DFT results

At the vdW-DF3-opt2 level, MoSi2-type AlAu2 shows a volume of 17 Å³/atom.
At the r2SCAN level, Ni4N (space group Pm-3m) (-1.2% biaxial strain in the (001) plane) shows a volume of 10 Å³/atom.
At the HSE06+D3(BJ) level, ThSe2Cl2 (space group C2/m) shows a volume of 28 Å³/atom.
Experimentally, CrCaF6 (R-3) has a volume of 14.54 Å³/atom (diffraction). According to r2SCAN, CrCaF6 (space group No. 166) has a volume of 12 Å³/atom.